Simulation summary

* copper fluoride (CuF2), nanosheet, biaxial strain ε∥ = +2.4%: DFT-r2SCAN conduction band minimum below the vacuum level 6.43 eV
* Ge1 Hf1 O4 [#216]: PBE+U V/N 25.8 Å3/atom [experimental value: Ge1 Hf1 O4 (I41/a): volume = 10.34 Å³/atom (diffraction)]
* titanium tungsten oxide (TiWO5) [#9], +1.6% biaxial strain parallel to (100): DFT-PBE computed Eg^dir 2.342 eV
* lanthanum manganese aluminum oxide (La2MnAlO6) [#123], pressure: 12 GPa: DFT-HSE06 computed E_gap 0.00 eV
* Fe2Co3Ni3 [P4mm], +0.5% uniaxial strain along [001]: DFT-PBEsol lattice parameter a 3.480 Å, length of lattice vector c 6.996 Å, density 9.105 g cm⁻³, average distance from each atom to its closest neighbor 2.455 Å, minimum distance from Fe to its nearest neighbors 2.446 Å, largest Fe–ligand distance in the first coordination shell 2.487 Å
* potassium silver fluoride (K2AgF4) [#139]: PET-MAD-S 1.6 (machine-learned potential) ΔEf -2.30 eV atom⁻¹
* cadmium copper oxide (CdCuO2) [#160], under uniaxial strain of -0.5% in the [0001] direction: DFT-PBE N(E) within ~0.2 eV of EF 0.787 states/eV per atom, mean Fermi velocity ⟨vF⟩ 1.803 10⁵ m/s, largest single-site spin moment (m_max) 0.356 μB, strain-induced change in total energy 0.085 meV/atom
* WTaSe2Te2 [P3m1]: rev-vdW-DF2 ΔEf -0.40 eV atom⁻¹
* Cd1 Hg1 Se1 Te1 [#160]: DFT-HSE06 computed Eg^dir 0.288 eV
* CuPt-ordered InP0.5As0.5 [#160]: r2SCAN+D3(BJ) V/N 26.6 Å3/atom
* Ag3In3BiSb [Pmm2]: DFT-PBEsol ΔEf 0.08 eV atom⁻¹
* copper zirconium nitride (Cu2ZrN2) [#164]: DFT-PBE (remark: doubtful) N(E) within ~0.2 eV of EF 0.025 states/eV per atom
* As1 Nb3 P2 [#44], under uniaxial strain of +2% in the [100] direction: DFT-PBE V/N 16.7 Å3/atom
* VTa2NbO8 [Cmmm]: revPBE total magnetic moment per atom 0.27 μB/atom
* PtCoPd [Imm2]: PET-OMat-S (machine-learned potential) G_Hill 73.52 GPa, Young's modulus E in the Hill approximation 193.5 GPa, Poisson's ratio (Hill) 0.316, longitudinal wave speed cL in a polycrystal 4.402 km/s, S-wave velocity of the polycrystalline material 2.282 km/s, Debye temperature from elastic constants 314.5 K
* ZrTi5N6 [C2/m], +2% biaxial strain in the (001) plane: LAK N(E) within ~0.4 eV of EF 0.424 states/eV per atom
* titanium chromium nitride (TiCrN2) [#25]: DFT-PBEsol frequency of the lowest Γ-point optical mode (negative values denote imaginary frequencies) 283.6 1/cm
* copper niobium oxide (CuNbO3) [#167]: WC CBM effective mass 0.50 m₀
* Al1 Ga3 N3 Sb1 [#156], +2% biaxial strain parallel to (0001): DFT (LDA) N(E) within ~0.2 eV of EF 0.129 states/eV per atom
* Al2 C1 S1 [#160], under uniaxial strain of +1% in the [1-100] direction: HSE06@PBE computed Eg^dir 2.724 eV
* magnesium cadmium oxide (Mg2CdO3) [#12], -0.75% biaxial strain parallel to (100): DFT-PBEsol computed E_gap 1.97 eV
* WMo7 [P2/m], -0.8% biaxial strain in the (100) plane: DFT-PBE V/N 15.7 Å3/atom
* barium manganese phosphide (Ba3MnP3) [#64]: DFT-PBE ΔEf -0.90 eV atom⁻¹
* SnIn2Se4 [I-4m2]: PET-OMat-S (machine-learned potential) V/N 27.5 Å3/atom